Computed values

DFT-HSE06 predicts that Zn8SeTe7 [Pmm2] has a lowest photon energy hν with α ≥ 10 μm⁻¹ of 3.232 eV, a reflectance at 589 nm of 24.38 %, a refractive index at a wavelength of 589 nm of 2.951 and a refractive index at a wavelength of 193 nm of 1.639.
DFT-HSE06 gives Pb$_3$GeSe$_4$ [I4/mmm] (with the lattice vectors of Pb$_3$SnSe$_4$) a lowest photon energy hν with α ≥ 10 μm⁻¹ of 1.542 eV, a reflectance at 589 nm of 52.50 %, a refractive index at a wavelength of 589 nm of 5.681, an extinction coefficient κ (λ = 589 nm) of 1.789, a refractive index at a wavelength of 193 nm of 0.735 and an extinction coefficient κ (λ = 193 nm) of 1.457.
DFT-HSE06 predicts that AgCaSb [Pnma] ((001)-plane biaxial strain: +0.5%) has a lowest photon energy hν with α ≥ 10 μm⁻¹ of 1.843 eV, a reflectance at 589 nm of 40.35 %, a refractive index at a wavelength of 589 nm of 4.330, an extinction coefficient κ (λ = 589 nm) of 0.790, a refractive index at a wavelength of 193 nm of 1.166 and an extinction coefficient κ (λ = 193 nm) of 1.751.
DFT-r2SCAN predicts that Ca$_2$KCsAs$_2$ [P4mm] has a lowest photon energy hν with α ≥ 10 μm⁻¹ of 2.532 eV, a reflectance at 589 nm of 24.65 %, a refractive index at a wavelength of 589 nm of 2.969, an extinction coefficient κ (λ = 589 nm) of 0.083, a refractive index at a wavelength of 193 nm of 1.008 and an extinction coefficient κ (λ = 193 nm) of 0.985.
DFT-r2SCAN predicts that YScO3 [Pnma] (+1.5% uniaxial strain along [100]) has a lowest photon energy hν with α ≥ 10 μm⁻¹ of 5.379 eV, a reflectance at 589 nm of 12.94 %, a refractive index at a wavelength of 589 nm of 2.124, an extinction coefficient κ (λ = 589 nm) of 0.000, a refractive index at a wavelength of 193 nm of 2.824 and an extinction coefficient κ (λ = 193 nm) of 0.982.
B3LYP gives HfZr2S3Se3 [R3] a lowest photon energy hν with α ≥ 10 μm⁻¹ of 2.611 eV, a reflectance at 589 nm of 29.45 %, a refractive index at a wavelength of 589 nm of 3.373, an extinction coefficient κ (λ = 589 nm) of 0.000, a refractive index at a wavelength of 193 nm of 2.540 and an extinction coefficient κ (λ = 193 nm) of 1.750.
DFT-r2SCAN predicts that GaSc$_3$O$_6$ [R3] has a lowest photon energy hν with α ≥ 10 μm⁻¹ of 5.158 eV, a reflectance at 589 nm of 12.89 %, a refractive index at a wavelength of 589 nm of 2.120, an extinction coefficient κ (λ = 589 nm) of 0.000, a refractive index at a wavelength of 193 nm of 2.514 and an extinction coefficient κ (λ = 193 nm) of 1.106.
DFT-r2SCAN predicts that AlIn$_2$BP$_4$ [Amm2] has a lowest photon energy hν with α ≥ 10 μm⁻¹ of 2.322 eV, a reflectance at 589 nm of 31.70 %, a refractive index at a wavelength of 589 nm of 3.548, an extinction coefficient κ (λ = 589 nm) of 0.308, a refractive index at a wavelength of 193 nm of 1.451 and an extinction coefficient κ (λ = 193 nm) of 2.799.
r2SCAN+rVV10 gives Mg$_2$Ge$_3$ZnO$_6$ [Pm] (with the lattice vectors of Mg$_2$Sn$_3$ZnO$_6$) a lowest photon energy hν with α ≥ 10 μm⁻¹ of 2.741 eV, a reflectance at 589 nm of 16.38 %, a refractive index at a wavelength of 589 nm of 2.354, an extinction coefficient κ (λ = 589 nm) of 0.107, a refractive index at a wavelength of 193 nm of 1.907 and an extinction coefficient κ (λ = 193 nm) of 1.126.
DFT-PBEsol predicts that stannite ZnCu$_2$GeS$_4$ [I$\bar{4}$2m] has a lowest photon energy hν with α ≥ 10 μm⁻¹ of 1.524 eV, a reflectance at 589 nm of 26.71 %, a refractive index at a wavelength of 589 nm of 2.964, an extinction coefficient κ (λ = 589 nm) of 0.681, a refractive index at a wavelength of 193 nm of 2.451 and an extinction coefficient κ (λ = 193 nm) of 1.944. When ZnCu2GeS4 (I-4) is measured, the refractive index is 2.65 (at 886 nm, variable-angle spectroscopic ellipsometry).
sX-LDA gives Ga$_4$PAsSb$_2$ [Amm2] (at p = 0.5 GPa) a lowest photon energy hν with α ≥ 10 μm⁻¹ of 1.797 eV, a reflectance at 589 nm of 38.62 %, a refractive index at a wavelength of 589 nm of 4.116, an extinction coefficient κ (λ = 589 nm) of 0.806, a refractive index at a wavelength of 193 nm of 1.140 and an extinction coefficient κ (λ = 193 nm) of 2.551.
DFT-HSE06 predicts that GaAl$_3$O$_4$ [C2] ((001)-plane biaxial strain: -1%) has a lowest photon energy hν with α ≥ 10 μm⁻¹ of 3.644 eV, a reflectance at 589 nm of 11.09 %, a refractive index at a wavelength of 589 nm of 1.998, an extinction coefficient κ (λ = 589 nm) of 0.000, a refractive index at a wavelength of 193 nm of 1.767 and an extinction coefficient κ (λ = 193 nm) of 0.681.
DFT-r2SCAN gives CsICl$_6$ [R$\bar{3}$] ((0001)-plane biaxial strain: -4.5%) a lowest photon energy hν with α ≥ 10 μm⁻¹ of 2.682 eV, a refractive index at a wavelength of 589 nm of 2.644, an extinction coefficient κ (λ = 589 nm) of 0.000, a refractive index at a wavelength of 193 nm of 0.851 and an extinction coefficient κ (λ = 193 nm) of 0.000.
DFT-r2SCAN predicts that Al$_2$MgGeO$_6$ [R$\bar{3}$] has a lowest photon energy hν with α ≥ 10 μm⁻¹ of 6.226 eV, a reflectance at 589 nm of 7.305 %, a refractive index at a wavelength of 589 nm of 1.741, an extinction coefficient κ (λ = 589 nm) of 0.000, a refractive index at a wavelength of 193 nm of 2.041 and an extinction coefficient κ (λ = 193 nm) of 0.199.
DFT-HSE06 gives TaLu$_2$LaO$_7$ [Cmcm] ((001) biaxial strain, ε$_∥$ = +1.5%, ε$_⊥$ = 0) a lowest photon energy hν with α ≥ 10 μm⁻¹ of 5.849 eV, a reflectance at 589 nm of 11.73 %, a refractive index at a wavelength of 589 nm of 2.042, an extinction coefficient κ (λ = 589 nm) of 0.000, a refractive index at a wavelength of 193 nm of 2.805 and an extinction coefficient κ (λ = 193 nm) of 0.638.
evGW0@r2SCAN predicts that Al$_4$B$_2$N$_2$As$_3$P [P1] (at p = 10 GPa) has a lowest photon energy hν with α ≥ 10 μm⁻¹ of 3.293 eV, a reflectance at 589 nm of 25.52 %, a refractive index at a wavelength of 589 nm of 3.040, an extinction coefficient κ (λ = 589 nm) of 0.062, a refractive index at a wavelength of 193 nm of 2.967 and an extinction coefficient κ (λ = 193 nm) of 2.552.
DFT-HSE06 predicts that TaBiBa$_2$O$_6$ [R$\bar{3}$] has a lowest photon energy hν with α ≥ 10 μm⁻¹ of 4.280 eV, a reflectance at 589 nm of 13.79 %, a refractive index at a wavelength of 589 nm of 2.181, an extinction coefficient κ (λ = 589 nm) of 0.000, a refractive index at a wavelength of 193 nm of 2.672 and an extinction coefficient κ (λ = 193 nm) of 1.082.
DFT-HSE06 gives Li3TaO4 [I-43m] a lowest photon energy hν with α ≥ 10 μm⁻¹ of 6.823 eV, a reflectance at 589 nm of 9.455 %, a refractive index at a wavelength of 589 nm of 1.888, an extinction coefficient κ (λ = 589 nm) of 0.000, a refractive index at a wavelength of 193 nm of 2.451 and an extinction coefficient κ (λ = 193 nm) of 0.055.
DFT-r2SCAN gives chalcopyrite MgSiAs$_2$ a lowest photon energy hν with α ≥ 10 μm⁻¹ of 2.612 eV, a reflectance at 589 nm of 31.25 %, a refractive index at a wavelength of 589 nm of 3.535, an extinction coefficient κ (λ = 589 nm) of 0.007, a refractive index at a wavelength of 193 nm of 1.616 and an extinction coefficient κ (λ = 193 nm) of 2.450.
DFT-PBEsol gives double perovskite TaAlSr$_2$O$_6$ [Fm$\bar{3}$m] (under uniaxial strain of +2% in the [110] direction, other dimensions fixed) a lowest photon energy hν with α ≥ 10 μm⁻¹ of 4.376 eV, a reflectance at 589 nm of 13.82 %, a refractive index at a wavelength of 589 nm of 2.184, an extinction coefficient κ (λ = 589 nm) of 0.000, a refractive index at a wavelength of 193 nm of 2.014 and an extinction coefficient κ (λ = 193 nm) of 0.580.
DFT-PBEsol predicts that Sn3PbO8 [Pm] (+1% biaxial strain in the (001) plane) has a lowest photon energy hν with α ≥ 10 μm⁻¹ of 2.327 eV, a reflectance at 589 nm of 19.88 %, a refractive index at a wavelength of 589 nm of 2.542, an extinction coefficient κ (λ = 589 nm) of 0.381, a refractive index at a wavelength of 193 nm of 2.175 and an extinction coefficient κ (λ = 193 nm) of 0.547.
mBJ predicts that TiLuNO$_2$ [Imma] has a lowest photon energy hν with α ≥ 10 μm⁻¹ of 2.285 eV, a reflectance at 589 nm of 26.26 %, a refractive index at a wavelength of 589 nm of 3.075, an extinction coefficient κ (λ = 589 nm) of 0.274, a refractive index at a wavelength of 193 nm of 2.196 and an extinction coefficient κ (λ = 193 nm) of 0.994.
LAK predicts that Li$_3$AsO$_4$ [P$\bar{4}$3n] ((001)-plane biaxial strain: +3%) has a lowest photon energy hν with α ≥ 10 μm⁻¹ of 5.839 eV, a reflectance at 589 nm of 6.615 %, a refractive index at a wavelength of 589 nm of 1.692, an extinction coefficient κ (λ = 589 nm) of 0.000, a refractive index at a wavelength of 193 nm of 2.033 and an extinction coefficient κ (λ = 193 nm) of 0.267.
revM06 predicts that Al3BNP3 [Cm] (-1% biaxial strain in the (010) plane) has a lowest photon energy hν with α ≥ 10 μm⁻¹ of 4.309 eV, a reflectance at 589 nm of 21.15 %, a refractive index at a wavelength of 589 nm of 2.703, an extinction coefficient κ (λ = 589 nm) of 0.000, a refractive index at a wavelength of 193 nm of 3.806 and an extinction coefficient κ (λ = 193 nm) of 1.780.